According to PBE, a neutral vacant nitrogen site (site 5 of 6) in GaAl₂N₃ in P3m1, trigonal (cell size N_atoms = 48) has a mean radial displacement of the defect's first coordination shell (positive outward) of -0.027 Å and a maximum atomic displacement in the host lattice of 0.074 Å.
At the PW91 level, a film, in (0001) orientation, of Cu₃Sn (approximately 9 Å thick, with Ga on the outermost Sn sites) shows a work function of 4.67 eV.
According to HSE06, the (11-20) surface of RbSrCO3F in P-6m2 (13.2 Å film) has a CBM depth below vacuum of 1.42 eV.
According to r2SCAN+D3(BJ), a sheet of InGaSe2 in P3m1 (2 layers) (remark: doubtful) has a CBM depth below vacuum of 4.58 eV.
According to rSCAN, the (100) surface of rutile GeO2 in P42/mnm (8.9 Å film) (remark: doubtful: it includes the strain energy of another functional's geometry) has a γ_surf of 1.24 J/m².
According to r²SCAN, a neutral gallium-on-indium antisite in InGaAl₂N₄ in P4̄2m, tetragonal (cell size N_atoms = 32) has a mean radial displacement of the defect's first coordination shell (positive outward) of -0.147 Å and a maximum atomic displacement in the host lattice of 0.147 Å.
According to LDA, the (001) facet of Li₂PtF₆ (lithium hexafluoroplatinate(IV)) in P4₂/mnm, tetragonal (9.2 Å thin film) has a CBM depth below vacuum of 4.51 eV.
At the LDA level, Sn substituting for Si in Si4GeC3 in P-43m (1 in 16) (remark: doubtful: it includes the strain energy of another functional's geometry) shows a substitutional energy of 1.72 eV.
According to optB88-vdW, beta-iron monoboride in Pnma, orthorhombic has a net magnetization of 0.57 μB per atom. Experimentally, FeB (Pnma) has a saturation moment per atom of 0.56 μB (extrapolated to 0 K).
According to PBE, 2-manganese tetraphosphide(001) surface (9.8 Å thin film) (remark: doubtful) has a VBM depth below vacuum of 4.99 eV.
At the PBE level, MgCdO2 in P4/mmm shows a mean atomic volume of 11.9 Å³ per atom.
At the PET-OMat-S (machine-learned potential) level, ordered Hg₀.₄Zn₀.₆S in R3m, rhombohedral shows a heat of formation of -0.51 eV atom⁻¹.
According to PBEsol, Mn substituting for Ru in LiRuN in P63mc (under +1.6% of biaxial strain in the (0001) plane (on the ordered crystal's own axes), 1 in 8) (remark: doubtful) has a lattice constant a of 3.212 Å, a c-axis lattice parameter of 8.324 Å, an average distance from the dopant site to its 3 nearest neighbors of 1.765 Å and a relative variation of the volume per atom of -1.376 %.
At the PBEsol level, TaRuNiAl in P4mm, tetragonal shows a heat of formation of -0.45 eV atom⁻¹.
According to PBEsol, C54 titanium disilicide in Fddd, orthorhombic has a lattice constant a of 4.757 Å, a unit cell dimension b of 8.169 Å, a c-axis lattice parameter of 8.509 Å, a theoretical density of 4.179 g/cm³, an avg. NN distance rNN of 2.524 Å and a minimum nearest-neighbour distance of 2.517 Å. In experiments on it, a = 4.8, b = 8.268, c = 8.552 Å (diffraction, on the paper's own axes) and the density is 4 g/cm³ (300 K).
At the HSE06 level, the (010) surface of Se2SiO6 in P21/c (6.5 Å film) shows a CBM depth below vacuum of 4.07 eV.
According to r²SCAN, the (010) facet of MoP₂ (molybdenum diphosphide) in Cmc2₁, orthorhombic (22.3 Å thin film) has an avg. NN distance rNN of 2.264 Å, a slab thickness between the outermost nuclei of 21.26 Å and a minimum nearest-neighbour distance of 2.140 Å.
At the PET-OMat-S+D3(BJ) (machine-learned potential) level, Al₄P₂AsSb in Pm, monoclinic shows a mean atomic volume of 22.9 Å³ per atom.
According to HSE06, B2Te5 in I4/m has a theoretical minimum direct band gap of 1.607 eV.
At the PBEsol level, WMo₂Si₆(001) surface in C222, orthorhombic (6.6 Å thin film) shows a γ_surf of 2.26 J/m².
According to PBE, Ga₆AlInO₁₂ in P1, triclinic (remark: doubtful: it includes the strain energy of another functional's geometry) has an alloy formation enthalpy from the Cm parent compounds Ga₃AlO₆ and Ga₃InO₆ of -19.25 meV per atom.
At the PBEsol level, AuAlAsBr in Cc shows a lattice constant a of 9.513 Å, a unit cell dimension b of 9.120 Å and a c-axis lattice parameter of 6.441 Å.
At the MACE-MPA-0 (machine-learned potential) level, a neutral Zn-on-Mg antisite in Mg2ZnO3 in Immm (under +1.5% of biaxial strain in the (001) plane ({110} on the underlying cubic axes), 30-atom cell, from the pure elements) shows a formation enthalpy of 2.80 eV.
At the PBE level, Sr2TiPbO6 in P4mm shows a heat of formation of -2.38 eV atom⁻¹.
At the LDA level, cubic perovskite cesium cadmium chloride shows a B0 of 44 GPa.
According to PBE, ScNbB2 in Pmc21 has a near-Fermi-level density of states (DOS, window half-width ≈ 0.4 eV) of 0.531 states/eV per atom.
According to LDA, ZrCd₂ in Fd3̄m, cubic (remark: doubtful) has a near-Fermi-level density of states (DOS, window half-width ≈ 0.4 eV) of 1.057 states/eV per atom.
According to PBEsol, zinc incorporated on the cobalt sublattice in Fe₃Co in R3̄m, rhombohedral (20% Zn-doped) has a near-Fermi-level density of states (DOS, window half-width ≈ 0.4 eV) of 0.906 states/eV per atom, a spin polarization ratio near the Fermi energy of -3.68 %, a net magnetic moment of the simulation cell (spin only) of 39.69 μ_B and a maximum local spin moment of 2.249 μ_B.
At the LAK level, an ultrathin sheet of PbBr₂ (lead(II) bromide) in Cmce, orthorhombic (3L) shows a CBM depth below vacuum of 4.06 eV.
According to PBEsol, indium incorporated on the silicon sublattice (site 2 of 2) in LaSi₂NbO₈ in I4̄m2, tetragonal (1 in every 8 substituted) (remark: doubtful) has a maximum local spin moment of 0.019 μ_B.
At the PBE0@PBE level, Mg₂CdZnO₄(112̄0) surface in P3m1, trigonal (4.9 Å thin film) shows a CBM depth below vacuum of 3.07 eV.
According to PBE, α-silicon nitride (remark: doubtful) has a heat of formation of -1.01 eV atom⁻¹. Experimentally, it has a formation enthalpy of -828.7 kJ/mol, or -1.227 eV/atom (powder, 298.15 K, fluorine combustion calorimetry).